DFT results

r²SCAN run on LuO7ScSi2 in C2/c, C2 order with 33% unlike pairs finished: mean atomic volume = 12.1 Å3/atom
MACE-MPA-0+D3(BJ) (machine-learned potential) run on InN4Y3 in C2/c finished: mean atomic volume = 14.0 Å3/atom
r²SCAN run on TaMo2N3 in P63/mmc finished: mean atomic volume = 10.2 Å3/atom
GGA-PBEsol run on δ-H2Zr in Fm-3m finished: mean atomic volume = 9.0 Å3/atom; vs lab value: H2Zr (I4/mmm): volume 9.25 Å³/atom (diffraction)
rev-vdW-DF2 run on ordered Sn0.5Ge0.5O in Cmc21, at 1 GPa finished: mean atomic volume = 15.9 Å3/atom
PBE+D3(BJ) run on CaF4Zn in Cmmm finished: mean atomic volume = 13.9 Å3/atom; vs lab value: CaF4Zn (I41/a): volume 13.00 Å³/atom (diffraction)
PET-MAD-S 1.6+D3(BJ) (machine-learned potential) run on beta-Br4Si, +1.5% uniaxial strain along [001] finished: mean atomic volume = 33.5 Å3/atom; vs lab value: unstrained Br4Si (P21/c): volume 33.91 Å³/atom (147 K, diffraction)
CHGNet 0.3.0 (machine-learned potential) run on Cl6SnTl2 in Fm-3m, at 1 GPa finished: mean atomic volume = 28.6 Å3/atom; vs lab value: Cl6SnTl2 (Fm-3m) at ambient pressure: volume 27.53 Å³/atom (diffraction)
PET-MAD-S 1.6+D3(BJ) (machine-learned potential) run on ordered InP0.2As0.8 in I-4, -1% uniaxial strain along [100] finished: mean atomic volume = 27.4 Å3/atom
r²SCAN run on C8Si7Zr in P3m1 finished: mean atomic volume = 11.0 Å3/atom
GGA-PBE run on TiO2 in Fd-3m finished: mean atomic volume = 24.7 Å3/atom; vs lab value: TiO2 (P42/mnm): volume 10.38 Å³/atom (diffraction)
GGA-PBE run on In2PAs in P-4m2 finished: mean atomic volume = 27.8 Å3/atom
GGA-PBE run on CoMo2Ru5 in Amm2, -1% biaxial strain in the (010) plane finished: mean atomic volume = 13.7 Å3/atom
AM05 run on zinc-blende AlP in F-43m finished: mean atomic volume = 20.6 Å3/atom
SevenNet-0+D3(BJ) (machine-learned potential) run on AlNbO4 in P-4m2 finished: mean atomic volume = 9.8 Å3/atom
r²SCAN run on CuO6Pb2Tl2 in I4/mmm, at 2.5 GPa finished: mean atomic volume = 14.6 Å3/atom
revPBE run on BrFSr in P63/mmc finished: mean atomic volume = 24.8 Å3/atom
rev-vdW-DF2 run on Br2HfMnO2 in Cmm2 finished: mean atomic volume = 20.3 Å3/atom
GGA-PBEsol run on wurtzite AlN in P63mc, +1% uniaxial strain along [1-100] finished: mean atomic volume = 10.5 Å3/atom; vs lab value: unstrained AlN (P63mc): volume 10.43 Å³/atom (diffraction)
optB88-vdW run on CHfNZr in P3m1, -1.2% uniaxial strain along [1-100] finished: mean atomic volume = 12.2 Å3/atom
PBE+D3(BJ) run on Bi2SbSe3 in P3m1, +2% biaxial strain in the (0001) plane finished: mean atomic volume = 28.8 Å3/atom
GGA-PBEsol run on Al2InO6Sc in P-3m1, +2% uniaxial strain along [11-20] finished: mean atomic volume = 10.7 Å3/atom
CHGNet 0.3.0 (machine-learned potential) run on CNb2 in P-3m1, at 3 GPa finished: mean atomic volume = 14.1 Å3/atom
r²SCAN run on Cd3Nb2Sb4 in P-43m finished: mean atomic volume = 29.2 Å3/atom